With PET-MAD-S 1.6+D3(BJ) (machine-learned potential), we obtain for a sheet of ThNAt (P4/nmm) (3 layers) a cleaving energy of 0.37 J/m^2.

With MACE-MPA-0 (machine-learned potential), we obtain for the (100) surface of MgNi2Si2 (No. 139) (11.4 Å thick film) an E_surf of 1.27 J/m^2.

Calculations on antimony incorporated on the selenium sublattice (site 2 of 3) in TaW3S2Se6 (No. 187) (16.7% Sb doping) with r2SCAN yield a density of states N(E) averaged over approximately E_F ± 0.4 eV of 0.353 states/eV per atom.

Calculations on the (110) surface of AuAgSb (No. 216) (9.1 Å thick film) with PET-MAD-S 1.6 (machine-learned potential) yield an E_surf of 0.52 J/m^2.

Calculations on the (001) surface of NbNi3 (Pmmn) (9.0 Å film) with r2SCAN yield an electron work function of 4.26 eV.

Calculations on the (0001) surface of Fr2RbSb (No. 194) (6.0 Å thick film) with mBEEF yield a VBM depth below vacuum of 2.06 eV.

With TM, we obtain for molybdenum incorporated on the zirconium sublattice (14-fold site) in Zr5Si3 (No. 69) (substitution level 1/20) a density of states N(E) averaged over approximately E_F ± 0.4 eV of 0.895 states/eV per atom.

With HSE06, we obtain for bismuth incorporated on the tellurium sublattice (4-fold site) in Ca2NiTe4O10Cl2 (No. 2) (substitution level 1/8) an energy of substitution of 1.05 eV.

Calculations on a neutral oxygen self-interstitial in double perovskite LiLa2RuO6 (40-atom host supercell) with r2SCAN+rVV10 (remark: not the ground state) yield a theoretical largest E_g near the Fermi energy of 1.013 eV and a theoretical energy gap between occupied and unoccupied states of 1.013 eV.

Calculations on a neutral oxygen self-interstitial in KPO2F2 (No. 62) (24-atom host supercell, chemical potentials taken from the elemental phases) with r2SCAN+D3(BJ) (remark: doubtful: it relaxed to a cell whose proportions differ from the given one's by over 8%) yield a formation energy of 1.94 eV.

In experiments on bulk Cu3Sn (Cmcm), the band gap is 0 eV (metallic, no gap). With PBEsol, we obtain for the (10-10) surface of Cu3Sn (No. 194) (14.3 Å thick film) a theoretical band gap of 0.00 eV.

With PBEsol, we obtain for the (001) surface of V3Cu2 (No. 139) (6.9 Å thick film) an electron work function of 4.63 eV.

With r2SCAN, we obtain for a neutral B-on-Ga antisite in GaBP2 (Pmc21) (32-atom cell, from the pure elements) a formation energy of 0.56 eV.

With HSE06, we obtain for Zr2CrTi2Mn (No. 63) (remark: doubtful: it relaxed to a cell whose proportions differ from the given one's by over 8%) a density of states N(E) averaged over approximately E_F ± 0.4 eV of 0.652 states/eV per atom.

With GAM, we obtain for the (11-20) surface of Zr6Ti12O (No. 166) (9.0 Å thick film) a density of states N(E) averaged over approximately E_F ± 0.2 eV of 1.244 states/eV per atom.

Calculations on Ba4SbS2 (No. 63) with PET-OMat-S (machine-learned potential) (remark: without LO-TO splitting) yield a top zone-centre optical mode of 196 cm-1.

With HSE12s, we obtain for Rh2Cu (No. 164) a density of states N(E) averaged over approximately E_F ± 0.4 eV of 0.814 states/eV per atom.

With r2SCAN, we obtain for antimony incorporated on the tin sublattice in Sc2Pd2Sn (No. 127) (substitution level 1/6) a density of states N(E) averaged over approximately E_F ± 0.4 eV of 0.528 states/eV per atom.

Calculations on cobalt incorporated on the silver sublattice in Ag3NO3Se (No. 161) (substitution level 1/12) with HSE06 (remark: doubtful: the moment doesn't fit the electron count, so bands are partly filled on this k-mesh) yield a theoretical largest E_g near the Fermi energy of 1.306 eV, a theoretical energy gap between occupied and unoccupied states of 0.000 eV, a total spin magnetic moment of the cell of 2.5 Bohr magnetons and a largest atomic spin magnetic moment of 2.613 Bohr magnetons.

With MACE-MPA-0 (machine-learned potential), we obtain for the (100) surface of Fe5Ir4 (No. 139) (7.8 Å thick film) an E_surf of 2.72 J/m^2.

With HSE06, we obtain for gold incorporated on the silver sublattice in La2PdAgGe2 (No. 187) (11.1% Au doping) a density of states N(E) averaged over approximately E_F ± 0.4 eV of 0.490 states/eV per atom.

Calculations on the (0001) surface of Ag8Cu (No. 148) (13.8 Å thick film) with r2SCAN+SOC yield a density of states N(E) averaged over approximately E_F ± 0.2 eV of 0.308 states/eV per atom.

Calculations on lithium incorporated on the iron sublattice in NaFeH3 (No. 194) (substitution level 1/6) with PBEsol+DMFT yield a largest persistent d-electron local moment in the paramagnet of 2.682 Bohr magnetons and a max. instantaneous d moment of 2.807 Bohr magnetons.

With HSE06, we obtain for the (110) surface of NbRhCuIn (F-43m) (6.7 Å film) a theoretical band gap of 0.00 eV.